First-principles data

Crystal & Symmetry & Case & Method & Remark & Result & expt. \\
\hline
Sr2CuO2Cl2 & I4/mmm & - & HSEsol & - & electronic permittivity 3.86 & electronic permittivity 3.8 (quoted experimental value) \\
AuCu3-type YPd3 & - & - & r2SCAN+D3 & - & lattice constant a 4.069 Å & a = 4.069 Å \\
AuCu3-type TmIn3 & - & - & HSEsol & - & volume 23 Å³ per atom & volume 23.53 Å³/atom (diffraction) \\
orthorhombic SrZrO3 & #62 & - & B3LYP & - & theoretical least direct gap 5.64 eV & - \\
monoclinic K2Si2O5 & #9 & - & PET-OMATPES (a learned potential that was trained on r2SCAN), at its own relaxed structure and not DFT's & - & formation energy -2.7 eV per atom & formation enthalpy -2508.7 kJ/mol (monoclinic, 298 K) \\
gamma'-MoC & P63/mmc & - & PBE+D3 & - & isotropic shear modulus 143 GPa; isotropic Young's modulus 378 GPa; isotropic Poisson's ratio 0.320; elastic constant C11 524 GPa; elastic constant C12 170 GPa; elastic constant C13 330 GPa & MoC (phase not stated): Poisson's ratio 0.2038 (298 K, sample density 7.60 g/cm3, not fully dense) \\
chalcopyrite CdGeP2 & I-42d & - & DFT-PBE & - & theoretical least direct gap 0.62 eV & band gap 1.8 eV \\
beta-K3AlF6 & - & - & revPBE+D3 & - & lattice constant a 13.530 Å; lattice constant c 8.730 Å & - \\
antifluorite Na2Se & #225 & - & r2SCAN0 & - & formation energy -1.3 eV per atom & formation enthalpy -342 kJ/mol (298 K, thermochemical tables) \\
rhombohedral CdCl2 & #166 & - & r2SCAN+D3 & - & lattice constant a 3.840 Å; lattice constant c 17.501 Å & a = 3.854 Å (CdCl2 type) \\
tetragonal WOCl4 & #79 & - & r2SCAN+rVV10 & the highest of several in any direction & LO phonon at Γ 919 cm⁻¹ & - \\
YAG (Y3Al5O12) & Ia-3d & - & DFT (r2SCAN) & - & bulk modulus 187 GPa & bulk modulus 187 GPa (garnet) \\
Ti2SnC MAX phase & #194 & - & revPBE+D3 & - & isotropic shear modulus 110 GPa; isotropic Young's modulus 268 GPa; isotropic Poisson's ratio 0.213; elastic constant C11 293 GPa; elastic constant C12 83.9 GPa; elastic constant C13 87.4 GPa & shear modulus 83.9 GPa, Young's modulus 207.4 GPa, Poisson's ratio 0.24 \\
B2 LaMg & #221 & - & HSEsol & - & formation energy -0.2 eV per atom & formation enthalpy -24.3 kJ/mol (298 K) \\
trigonal Ba3Bi2TeO9 & #165 & - & vdW-DF3-opt2 & - & formation energy -2.1 eV per atom & - \\
spinel ZnGa2O4 & Fd-3m & - & optB88-vdW & - & isotropic shear modulus 79.2 GPa; isotropic Young's modulus 206 GPa; isotropic Poisson's ratio 0.304; elastic constant C11 241 GPa; elastic constant C12 143 GPa; elastic constant C13 143 GPa & Young's modulus 227 GPa (polycrystal) \\
Nb2SnC MAX phase & #194 & - & r2SCAN+rVV10 & - & bulk modulus 176 GPa & bulk modulus 180 GPa (MAX phase) \\
AlB2-type MgB2 & #191 & - & revPBE & - & lattice constant a 3.092 Å; lattice constant c 3.550 Å & a = 3.083, c = 3.52 Å (polycrystal, from 98% crystalline boron) \\
rock-salt VN & Fm-3m & - & PBE0 & - & theoretical least direct gap 2.09 eV & - \\
monoclinic InSb2S4Cl & #12 & r2SCAN+rVV10 optimized structure & mTASK & - & theoretical least direct gap 2.49 eV & band gap 1.8 eV (UV-vis diffuse reflectance) \\
danburite (CaSi2B2O8) & - & - & PBE+D3 & - & electronic permittivity 2.84 & - \\
h-YInO3 & - & - & r2SCAN+D4 & - & formation energy -2.9 eV per atom & - \\
layered LiVO2 & #166 & - & optB86b-vdW & - & volume 9 Å³ per atom & - \\
rock-salt MgS & Fm-3m & - & RPBE & without LO-TO splitting & highest zone-center phonon frequency 210 cm⁻¹ & highest zone-centre phonon 240 cm⁻¹ (infrared spectroscopy) \\